{"compound": "wurtzite AlSb", "space_group": "P63mc", "method": "GGA-PBE", "unit-cell parameter a [Å]": 4.395, "lattice parameter c [Å]": 7.232}
{"compound": "InCu3O2", "space_group": "R-3m", "system": "chlorine incorporated on the oxygen sublattice, 1 in 8", "method": "GGA-PBE", "remark": "doubtful: it includes the strain energy of another functional's geometry", "substitutional energy [eV]": 1.0}
{"compound": "TiSnS4", "space_group": "Imma", "system": "(110) face, 5.0 Å film", "method": "GGA-PBEsol", "average nearest-neighbor distance [Å]": 2.345, "slab thickness d between the centres of the outermost atoms [Å]": 3.130, "shortest interatomic distance d_min [Å]": 2.271}
{"compound": "Sc3AlIn2N6", "space_group": "Cm", "method": "r²SCAN", "electron effective mass m* [m0]": 0.52}
{"compound": "Ga5Al2Sb7", "space_group": "Imm2", "system": "neutral lithium interstitial, 28-atom cell", "method": "r²SCAN", "maximum change in position of a host atom [Å]": 0.127}
{"compound": "CdZn3O4", "space_group": "P3m1", "system": "(11-20) surface, 8.2 Å film", "method": "PBE+D3(BJ)", "IP [eV]": 5.9}
{"compound": "AlN", "system": "(11-20) face, 9.3 Å film", "measured": "AlN (wurtzite, P63mc): electron affinity = 1.9 eV (298 K)", "method": "GGA-PBEsol", "EA [eV]": 2.9}
{"compound": "InGaAl2O6", "space_group": "Cm", "method": "GGA-PBEsol", "unit-cell parameter a [Å]": 12.44, "cell parameter along the b axis [Å]": 3.083, "lattice parameter c [Å]": 5.836, "mass density [g/cm³]": 5.086, "average nearest-neighbor distance [Å]": 1.828, "Ga–neighbour distance averaged over the 6 closest atoms [Å]": 2.031}
{"compound": "Sc2O3", "system": "(0001)-oriented film, about 7 Å thick, with Se for the outermost O", "method": "WC", "WF [eV]": 4.9}
{"compound": "ZnBi2Te4", "space_group": "R-3m", "system": "sheet, 2 layers", "method": "HSE", "EA [eV]": 4.3}
{"compound": "NiZrP2", "space_group": "P4/nmm", "system": "(100) face, 7.2 Å film", "method": "SevenNet-l3i5 (machine-learned potential)", "surface energy [J/m²]": 1.2}
{"compound": "LiMnPO4", "space_group": "I-4", "system": "(100) face, 7.2 Å film", "method": "LDA", "EA [eV]": 4.5}
{"compound": "In3P2As", "space_group": "P-3m1", "system": "neutral P interstitial, 24-atom cell, from the pure elements", "method": "LAK", "remark": "doubtful: it includes the strain energy of another functional's geometry", "energy of formation [eV]": 1.7}
{"compound": "WPdGe", "space_group": "P-62m", "method": "PET-OMat-S (machine-learned potential)", "V/N [Å³/atom]": 15}
{"compound": "Ge5Si", "space_group": "P3m1", "method": "HSEsol", "calculated max. energy gap near E_F [eV]": 0.565, "calculated HOMO-LUMO energy gap ΔE_HL [eV]": 0.565}
{"compound": "TiGeSi", "space_group": "Fdd2", "system": "(010) surface, 8.6 Å film", "method": "WC", "N(E) within ~0.2 eV of E_F [states/eV per atom]": 0.889}
{"compound": "ordered Hf0.5Zr0.5N", "space_group": "P-3m1", "system": "bismuth incorporated on the hafnium sublattice, 1 in 8", "method": "r²SCAN", "unit-cell parameter a [Å]": 3.187, "lattice parameter c [Å]": 10.99, "⟨d⟩ from the doped site to its 6 NNs [Å]": 2.455, "lattice volume change on a per-atom basis [%]": 2.572}
{"compound": "Mg2Ga3AlO8", "space_group": "R-3m", "method": "GGA-PBEsol", "hole effective mass m_h* harmonically averaged over directions [m0]": 1.408}
{"compound": "HfPtGe2", "space_group": "Pmn21", "system": "(100) surface, 7.6 Å film", "method": "BLYP", "WF [eV]": 4.1}
{"compound": "MgTe", "space_group": "P63mc", "system": "(10-10) face, 8.0 Å film", "measured": "bulk MgTe (F-43m): band gap = 3.6 eV", "method": "PBE0@PBE", "calculated E_g [eV]": 3.4}
{"compound": "CdZn4S3Te2", "space_group": "R3m", "method": "PET-MAD-S 1.6 (machine-learned potential)", "V/N [Å³/atom]": 24}
{"compound": "HfSn2GeO8", "space_group": "Cmm2", "method": "HSE06@PBE", "calculated max. energy gap near E_F [eV]": 3.844, "calculated HOMO-LUMO energy gap ΔE_HL [eV]": 3.844}
{"compound": "ZrNbCN", "space_group": "R3m", "method": "GGA-PBEsol", "N(E) within ~0.2 eV of E_F [states/eV per atom]": 0.329, "Fermi-surface average of v_F [10⁵ m/s]": 6.804}
{"compound": "hcp Ag", "space_group": "P63/mmc", "system": "(11-20) face, 4.4 Å film", "measured": "Ag (Fm-3m): mean surface energy = 1.13 J/m² (solid-vapor interface)", "method": "LDA", "remark": "doubtful: it includes the strain energy of another functional's geometry", "surface energy [J/m²]": 1.4}